Na2PtO3 (Fddd): calculated and measured properties

Volume. Calculations give 11.62 Å³/atom with DFT-PBE, 11.11 Å³/atom with DFT-r2SCAN, 11.08 Å³/atom with PET-MAD-S 1.6 (machine-learned potential) and 11.2 Å³/atom with the RPA on the volume (on PBEsol's orbitals). In the lab it is 11.17 Å³/atom (diffraction).